First-principles data

When CaSc2Te4 (space group I422) is calculated with MS-B86bl, the electron effective mass m* is 1.06 mₑ.
When Cu2HfS2Se (space group C2/m) is calculated with r2SCANh, the theoretical band-gap energy is 1.41 eV.
We ran r²SCAN on Ag2NiSn4 (space group C2/m) and found that its compression modulus is 75 GPa.
We ran PBEsol on ordered Ba3Mo0.5W0.5O6 (space group R-3) (+2% biaxial strain in the (10-10) plane) (remark: doubtful) and found that its hole effective mass (harmonic mean over directions) is 4.236 mₑ.
When uranyl fluoride (space group R-3m) is calculated with rVV10, the volume per atom is 15.6 Å3/atom. Measurements on it find a volume of 16.03 Å³/atom (diffraction).
We ran PBEsol on AsC2SeY4 (space group P2/m) and found that its compression modulus is 104 GPa.
We ran PBEsol on Fe5Pt3 (space group I4/mmm) (on the lattice of Fe5Co3) and found that its total magnetic moment per atom is 1.64 Bohr magnetons per atom.
When BeCu2GeSe4 (space group I-4) is calculated with HSE06, the theoretical band-gap energy is 1.56 eV.
We ran r²SCAN on Cd4N2Se (space group Cmcm) and found that its volume per atom is 17.3 Å3/atom.
We ran HSE06+D3 on Br3CF3Ge (space group C2/m) (on the lattice of CCl3F3Ge) and found that its theoretical band-gap energy is 4.74 eV.
When ZnN6 (space group C2) (at 4 GPa) is calculated with TPSSh, the optical absorption threshold at 10 per micron is 4.405 eV, the reflectance at 589 nm is 12.68 %, the real part of the complex refractive index at 589 nm is 2.106, the absorption index k at 589 nm is 0.000, the real part of the complex refractive index at 193 nm is 2.791 and the absorption index k at 193 nm is 1.878.
We ran PET-OMAD-S (machine-learned potential) on C4HfSiTa2 (space group P3m1) and found that its C44 is 49.05 GPa, its isotropic Poisson ratio (VRH) is 0.353, its longitudinal sound speed in the polycrystalline material is 5.368 km/s, its isotropic aggregate VS is 2.561 km/s and its elastic Debye temperature θD is 360.4 K.